DFT results

orthorhombic hafnium titanium nitride (Hf2TiN4) (Cmc21) | r²SCAN+rVV10 | atomic volume 11 Å^3/atom
Ge (P21), (100) surface | r²SCAN | E_vac − EF 4.4 eV; vs observed: Ge (diamond, Fd-3m): work function 5 eV
orthorhombic tungsten rhodium phosphide (WRhP) (Pnma), treated as non-magnetic | r²SCAN+rVV10 | mass density 13.05 g/cc | energy of cohesion 6.36 eV atom⁻¹ | density of states at the Fermi energy 0.284 per eV per atom
rhombohedral LiY2O2N (R3m) | r²SCAN+rVV10 | mass density 4.70 g/cc | decomposition energy (negative if stable) 57 meV per atom | energy of cohesion 6.23 eV atom⁻¹
tetragonal Sc-Mn-Al compound ScMn2Al (I4/mmm) | r²SCAN | net magnetic moment μ 0.0 Bohr magnetons per atom
cubic lead fluoride (PbF2) (Fm-3m) | r²SCAN | bulk modulus K 77 GPa; vs observed: bulk modulus 60.7 GPa (β)
tetragonal Fe2SiO5 (I41/amd) | r²SCAN+U | modulus of rigidity 90 GPa | E 234 GPa
rhombohedral InSbTe (R-3m) | r²SCAN+rVV10 | atomic volume 35 Å^3/atom
Rb3SeS2 (P-62m) | r²SCAN+rVV10 | mass density 3.13 g/cc | decomposition energy (negative if stable) 11 meV per atom | energy of cohesion 2.99 eV atom⁻¹
orthorhombic Nb-Sn-Bi compound NbSn2Bi (Fmmm) | r²SCAN+rVV10 | atomic volume 26 Å^3/atom
trigonal magnesium aluminum selenide (MgAl2Se4) (P-3m1) | r²SCAN | bulk modulus K 26 GPa
triclinic K2NiC25N(PF6)F4 (P1) | r²SCAN+rVV10 | calculated Eg 0.1 eV
monoclinic yttrium iron copper germanide (YFeCuGe2) (P21/m), (10-2) surface plane | PBEsol | E_vac − EF 4.4 eV
monoclinic hafnium oxide (HfO2) (P21/m) | r²SCAN | calculated minimum direct band gap 5.47 eV; vs observed: HfO2 (monoclinic, P21/c): smallest direct gap 5.61 eV (powder, 300 K, diffuse reflectance)
Nb10V7Ge3 (C2/m) | r²SCAN | maximum on-site magnetic moment 0.65 μ_B | saturation magnetic polarisation Js 0.00 T | magnitude of the spin polarization at the Fermi level 0.00 % | min(E_non-FM) − EFM -4.5 meV per magnetic atom
trüstedtite (Ni3Se4) | r²SCAN | atomic volume 18 Å^3/atom; vs observed: Ni3Se4 (C2/m): volume 16.79 Å³/atom (diffraction)
vaterite-type YBO3 (C2/c) | r²SCAN | formation enthalpy -3.4 eV atom⁻¹
monoclinic tantalum molybdenum nitride (Ta2MoN5) (C2/m) | r²SCAN | net magnetic moment μ 0.0 Bohr magnetons per atom
monoclinic lanthanum titanium oxide (La3TiO6) (P21/m) | r²SCAN+U | formation enthalpy -3.6 eV atom⁻¹
pyrochroite Mn(OH)2 | r²SCAN+U | bulk modulus K 50 GPa; vs observed: bulk modulus 41 GPa (powder, neutron diffraction under pressure)
tetragonal Fe-Ni-Cu compound Fe2Ni5Cu (P4/mmm) | r²SCAN | mass density 8.86 g/cc | decomposition energy (negative if stable) 39 meV per atom | energy of cohesion 4.63 eV atom⁻¹ | density of states at the Fermi energy 0.54 per eV per atom
tetragonal Re-Fe-Pt compound ReFePt2 (I4/mmm), double counting: fixed, kelvin: 600 | r²SCAN+DMFT at 600 K with a fixed double counting | share of the density of states projected onto magnetic ions at the poorer gap edge in dynamical mean-field theory (0 if there is no gap or a wide band sets it) 0.00 %
monoclinic SbBr3Cl4 (C2/m) | G0W0 with spin-orbit coupling | calculated Eg 3.0 eV
orthorhombic nickel silicide (Ni4Si3) (Pnma) | r²SCAN | atomic volume 12 Å^3/atom
monoclinic magnesium nickel titanium nitride (MgNiTi4N6) (C2/m) | r²SCAN | bulk modulus K 229 GPa
InTaO2 (Pm) | r²SCAN | atomic volume 17 Å^3/atom
monoclinic manganese tungsten nitride (Mn2WN3) (Cm) | r²SCAN | atomic volume 12 Å^3/atom
ScFe2 (Fd-3m) | r²SCAN | mass density 5.96 g/cc | decomposition energy (negative if stable) -76 meV per atom | energy of cohesion 4.62 eV atom⁻¹ | density of states at the Fermi energy 0.63 per eV per atom
Mn5PtAs2 (Amm2) | r²SCAN+rVV10 (remark: the magnetic order is undecided) | net magnetic moment μ 0.0 Bohr magnetons per atom
monoclinic AlBO3 (P21/c) | HSE06 | calculated minimum direct band gap 8.32 eV
tetragonal terbium chromium telluride (Tb3Cr3Te4) (P4mm) | r²SCAN (remark: 4f moments left out; the magnetic order is undecided) | net magnetic moment μ 0.4 Bohr magnetons per atom
triclinic RbPO3 (P1) | an optimally tuned hybrid (PBE-based, with a spin-orbit correction) | offset of the lowest direct gap above the band gap, calculated with the optimally tuned hybrid 0.00 eV